{"compound": "WZ InP", "method": "HSE06@PBE", "calculated smallest direct gap [eV]": 1.131, "measured": "InP (P63mc): band gap = 1.42 eV (nanostructure, 300 K, photoluminescence)"}
{"compound": "ordered Ga0.5Al0.5As", "space_group": "No. 26", "method": "GGA-PBEsol", "calculated smallest direct gap [eV]": 0.974}
{"compound": "ordered Sr0.5Ca0.5H2", "space_group": "No. 31", "method": "GLLB-SC", "calculated smallest direct gap [eV]": 6.629}
{"compound": "tetragonal KNbO3", "method": "r2SCAN+D3(BJ)-ATM", "calculated smallest direct gap [eV]": 2.905}
{"compound": "TaSbO5", "space_group": "No. 6", "system": "+3.6% uniaxial strain along [010], other dimensions held", "method": "HSE06@PBE", "calculated smallest direct gap [eV]": 2.594}
{"compound": "GeSiO4", "space_group": "I-4", "system": "+1.2% biaxial strain in the (110) plane", "method": "GGA-PBEsol", "calculated smallest direct gap [eV]": 4.737}
{"compound": "Li2NbBiO6", "space_group": "No. 146", "method": "GGA-PBE", "calculated smallest direct gap [eV]": 1.732}
{"compound": "Rb2SrPbBr6", "space_group": "No. 14", "method": "LDA", "calculated smallest direct gap [eV]": 2.505}